{"compound": "C18H10Cl2O2S2", "space_group": "P-1", "system": "at 3 GPa", "method": "evGW0@r2SCAN", "computed E_g [eV]": 2.76, "expt.": "C18H10Cl2O2S2 (P-1) at ambient pressure: optical gap = 2.08 eV (295 K, optical spectroscopy)"}
{"compound": "La2NiSnO6", "space_group": "No. 123", "system": "1.5 GPa", "method": "DFT-LDA", "computed E_g [eV]": 0.00}
{"compound": "V7Pd9", "space_group": "No. 139", "system": "at the lattice parameters of Mn7Pd9", "method": "r2SCAN meta-GGA", "computed E_g [eV]": 0.00}
{"compound": "Co3CuNi4", "space_group": "No. 123", "method": "PBEsol+DMFT", "computed E_g [eV]": 0.00}
{"compound": "ordered K0.5Li0.5Sn2Cl5", "space_group": "No. 97", "system": "3 GPa", "method": "HSE06@PBE", "computed E_g [eV]": 3.62}
{"compound": "Ta2S5", "space_group": "No. 15", "method": "r2SCAN0", "computed E_g [eV]": 1.74}
{"compound": "TeP2O6F2", "space_group": "No. 147", "system": "ε_biax = +2% in the (0001) plane", "method": "HSE06+D3", "computed E_g [eV]": 4.97}
{"compound": "CaPdPO6", "space_group": "No. 149", "system": "-3.6% biaxial strain in (0001), no Poisson relaxation", "method": "TM", "computed E_g [eV]": 0.00}
{"compound": "C22H10Cl4N2", "space_group": "No. 2", "system": "1.5 GPa", "method": "GW (G₀W₀@r2SCAN)", "computed E_g [eV]": 3.09}
{"compound": "CH8N4O4Se", "space_group": "No. 2", "system": "at the lattice parameters of CH8N4O4S", "method": "HSE06+D3(BJ)", "computed E_g [eV]": 6.13}
{"compound": "TiHf2TaO8", "space_group": "No. 21", "method": "r2SCAN+D3(BJ)", "remark": "not the ground state", "computed E_g [eV]": 0.61}
{"compound": "GaCl3", "space_group": "No. 2", "system": "8 GPa", "method": "HSE06+D3", "computed E_g [eV]": 4.67}
{"compound": "Ir3Co4", "space_group": "No. 71", "method": "BEEF-vdW", "computed E_g [eV]": 0.00}
{"compound": "Si5P", "system": "sheet, on the lattice of As5P", "method": "HSE06 hybrid DFT", "computed E_g [eV]": 0.00}
{"compound": "C9H3Br2NO2S", "space_group": "No. 15", "method": "HSE06+D3(BJ)", "computed E_g [eV]": 3.71}
{"compound": "2H-VTe2", "space_group": "P63/mmc", "method": "r2SCAN+rVV10", "remark": "doubtful: the gap is so narrow that the bands may be crossed or inverted", "computed E_g [eV]": 0.03}